- Pb₃Sn₃C₄Ge₂ (No. 156), at 4.5 GPa: r²SCAN density of states within about 0.4 eV of the Fermi level 0.169 states/eV per atom
- HfFe2 (Fd-3m), no spin: r²SCAN (remark: doubtful: it includes the strain energy of another functional's geometry) energy relative to the ferromagnetic start 556.1 meV per Fe atom
- Zr4CoNi3Si4 (Pm): MS2 density of states within about 0.4 eV of the Fermi level 0.495 states/eV per atom
- NbW (No. 221): GGA-PBE (remark: without LO-TO splitting) highest zone-center phonon 228 cm⁻¹
- antiperovskite MgCCo₃ (No. 221), no spin: GGA-PBE density of states within about 0.4 eV of the Fermi level 0.947 states/eV per atom, energy relative to the ferromagnetic start 15.86 meV per Co atom
- hafnium nitride iodide (No. 166): MACE-MPA-0+D3(BJ) (machine-learned potential) lowest optical phonon at the zone centre (negative if imaginary) 58.68 cm⁻¹
- NbMoNi6 (P-6m2), at 2.5 GPa: GGA-PBE calculated band gap 0.00 eV
- InBiAsSb (No. 160): WC density of states within about 0.2 eV of the Fermi level 0.574 states/eV per atom
- Ga₃AlO₆ (No. 8), +2% biaxial strain in the (010) plane: GGA-PBE hole mass (harmonic mean over directions) 3.488 m_e
- SnSi2Ge3 (P3m1), +1% uniaxial strain along [0001], other dimensions held: DFT-LDA mean distance to the nearest neighbour 2.423 Å, shortest distance from Ge to its first shell of neighbours 2.378 Å, longest distance from Ge to its first shell of neighbours 2.633 Å
- AlGa₂PAs₂ (No. 6), -2% biaxial strain in the (001) plane: HSE06@PBE calculated band gap 1.73 eV
- Al₈Cu₂Ni₅Ir (No. 65), -1% biaxial strain in the (001) plane: r²SCAN volume 12.1 Å³ per atom
- SnGeO4 (Pmn21), +1.5% uniaxial strain along [100]: revPBE+D3 electron effective mass 0.16 electron masses
- RuCoAl2 (I4/mmm): revPBE density of states within about 0.2 eV of the Fermi level 0.514 states/eV per atom
- α-silicon nitride (No. 159), at 1.5 GPa: HSEsol calculated smallest direct gap 6.033 eV; vs lab value: Si3N4 (P31c) at ambient pressure: optical gap 5.6 eV (powder, diffuse reflectance edge)
- InVC2 (P3m1), P3m1 order with 10% unlike pairs: r²SCAN (remark: doubtful: it includes the strain energy of another functional's geometry) energy relative to the P3m1 order with 20% unlike pairs 29.15 meV/atom
- Nb3AsP2 (Cm), Cm order with 25% unlike pairs: GGA-PBEsol volume 16.1 Å³ per atom
- Sc2AlN3 (I4/mmm), +3% uniaxial strain along [110], other dimensions held: r²SCAN lowest optical phonon at the zone centre (negative if imaginary) -189.5 cm⁻¹
- gallium arsenide: PBE+D3(BJ) Poisson's ratio (Hill average) 0.244, Vickers hardness (empirical estimate) 6.325 GPa, longitudinal speed of sound in a polycrystal 4.856 km/s, transverse speed of sound in a polycrystal 2.825 km/s, elastic Debye temperature 328.7 K; vs lab value: Poisson's ratio 0.24, Knoop hardness 750 kgf/mm², or 7.35 GPa (cubic, 298 K), longitudinal speed of sound 5.12 km/s, transverse speed of sound 3.35 km/s (single crystal, 300 K, piezoelectrically active shear mode), Debye temperature 360 K (effective value at 300 K)
- cubic CsO₄Cl (No. 216), +1.2% biaxial strain in the (111) plane: HSE06@PBE calculated band gap 7.18 eV
- Se₃Cl₂ (No. 14), +2.4% uniaxial strain along [100]: r2SCAN+D3(BJ) (remark: doubtful) hole mass (harmonic mean over directions) 1.324 m_e
- NiPtSi₂ (No. 31), -2.4% biaxial strain in the (001) plane: PET-OMat-S (machine-learned potential) energy relative to the unstrained cell 13.01 meV/atom, mean in-plane stress, positive in tension -6.323 GPa
- TaHfSSe₃ (No. 156): r²SCAN density of states within about 0.2 eV of the Fermi level 0.377 states/eV per atom
- Ti3WCo8 (R3m): PET-OMat-S (machine-learned potential) volume 12.1 Å³ per atom